DFT results

Task: estimate the PBE+D4 result for rocksalt sodium bromide (Fm-3m, #225) (pressure: 6 GPa).
Answer: volume 22 Å³ per atom
Experimentally, NaBr (Fm-3m) at ambient pressure has a volume of 26.65 Å³/atom (305 K, diffraction).

Task: estimate the r2SCAN result for Ba2BeN2 (I4/mmm).
Answer: density 5.069 g/cm³, mean distance to the nearest neighbour 2.004 Å, lattice constant a 4.103 Å, lattice constant c 12.13 Å and mean distance from the Be site to its 2 nearest neighbours 1.540 Å

Q: What does PBEsol give for barium aluminum tantalate (Ba₂AlTaO₆) (Fm-3m, #225)?
A: The elastic Debye temperature is 526.7 K.

Task: estimate the PET-OMAD-S (machine-learned potential) result for O3-sodium cobalt oxide (R-3m, #166) (pressure: 5 GPa).
Answer: volume 9 Å³ per atom

Q: What does PET-OMAD-S (machine-learned potential) give for CdSnSeTe (P3m1)?
A: The lowest optical phonon at the zone centre (negative if imaginary) is 43.20 cm⁻¹.

Task: estimate the SCAN result for AuLi₃ (Fm-3m, #225) (uniaxial strain ε = -3% along [001]).
Answer: density of states within about 0.2 eV of the Fermi level 0.289 states/eV per atom, mean Fermi velocity 7.992 10⁵ m/s, energy relative to the unstrained cell 0.449 meV/atom and uniaxial stress, positive in tension -0.185 GPa

Task: estimate the GFN1-xTB (tight binding) result for omega-phase titanium (under biaxial strain of -1% in the (0001) plane) (remark: without LO-TO splitting).
Answer: highest zone-center phonon 295 cm⁻¹

Task: estimate the HSE06@PBE result for GaInP₂ (P3m1, #156) (uniaxial strain ε = +2.4% along [0001]).
Answer: calculated band gap 1.3 eV
Measurements on GaInP2 (phase not stated) find a band gap of 1.83 eV (p-type layer in tandem cell).

Q: What does PET-OMAD-S (machine-learned potential) give for 1T-platinum ditelluride?
A: The bulk modulus is 63 GPa.

Q: What does PBEsol give for AuNa₂Sn (F-43m, #216) (remark: without LO-TO splitting)?
A: The highest zone-center phonon is 202 cm⁻¹.

Task: estimate the PBE0 result for zinc-blende BP (F-43m).
Answer: calculated band gap 2.7 eV
In experiments on it, the band gap is 2.0 eV (298 K).

Q: What does PBEsol give for hcp ruthenium metal (pressure: 9 GPa)?
A: The lattice constant a is 2.667 Å, the lattice constant c is 4.219 Å, the density is 12.92 g/cm³, the mean distance to the nearest neighbour is 2.612 Å, the shortest distance from Ru to its first shell of neighbours is 2.612 Å and the longest distance from Ru to its first shell of neighbours is 2.667 Å.
In experiments on Ru (P63/mmc) at ambient pressure, the density is 12370 kg/m³ (293 K). In experiments on Ru (hcp, P63/mmc) at ambient pressure, a = 2.706, c = 4.282 Å.

Q: What does HSE06 give for CuAu-ordered InGaSb2 (P-4m2) (remark: doubtful: it includes the strain energy of another functional's geometry)?
A: The energy of mixing from GaSb and InSb in the F-43m structure is 17.83 meV/atom.

Q: What does r2SCAN give for Pt₅Y (P6/mmm, #191)?
A: The formation energy is -0.7 eV per atom.

Q: What does PBEsol give for KBrF4 (I4/mcm)?
A: The volume is 18 Å³ per atom.
In experiments on it, the volume is 17.63 Å³/atom (diffraction).

Q: What does AM05 give for AgSn₃ (P-3m1, #164) (remark: doubtful: the cell is unstable against strain in DFT)?
A: The elastic constant C11 is 67.24 GPa, the elastic constant C12 is 58.37 GPa, the elastic constant C13 is 43.63 GPa, the elastic constant C33 is 96.36 GPa and the elastic constant C44 is -11.46 GPa.